Computed values

[PET-OMAD-S (machine-learned potential)] zinc-blende ZnS (F-43m), +0.8% biaxial strain in the (001) plane: average volume per atom = 19.3 Å^3/atom [lab value: unstrained ZnS (F-43m): volume = 19.78 Å³/atom (diffraction)]
[GGA-PBE] SiTi (Cmmm, No. 65), under uniaxial strain of -2% in the [001] direction: DOS within ~0.2 eV of EF = 0.547 states/eV per atom
[GGA-PBE] Ca2O4Pb (Pbam, No. 55): average volume per atom = 14.3 Å^3/atom [lab value: volume = 13.73 Å³/atom (diffraction)]
[GGA-PBE] CuLi4MnO4 (P2/m, No. 10): net spin moment = 0.40 Bohr magnetons per atom
[PET-OMat-S (machine-learned potential)] AgGaSeTe (Fmmm, No. 69) (remark: without LO-TO splitting): highest Γ-point phonon frequency = 255 cm-1
[GGA-PBE] Nd3Fe2Ga2 (Pnma): length of lattice vector a = 17.01 Å, lattice parameter b = 4.073 Å, c = 8.919 Å
[GGA-PBE] ordered In0.5Al0.5O (R3m, No. 160), pressurized to 4.5 GPa: length of lattice vector a = 2.893 Å, c = 19.43 Å, D_calc = 6.148 g/cm³, average nearest-neighbor distance = 2.010 Å, ⟨d⟩ from the In site to its 4 NNs = 2.680 Å
[GGA-PBEsol] BiSbTe3, sheet, +1.5% biaxial strain in its plane: CBM effective mass = 0.09 m0
[PET-OMat-S (machine-learned potential)] CdZn3S4 (Pm), -0.8% biaxial strain in the (100) plane: strain energy = 1.063 meV per atom, average in-plane normal stress (+ tensile, − compressive) = -0.998 GPa
[GGA-PBEsol] MgSn (Fm-3m, No. 225): average volume per atom = 25.6 Å^3/atom
[SevenNet-0 (machine-learned potential)] CdZn4O5 (R3m): formation enthalpy = -1.35 eV atom⁻¹
[GGA-PBE] MgS2SeZn2 (P3m1, No. 156): calculated minimum vertical band gap = 1.595 eV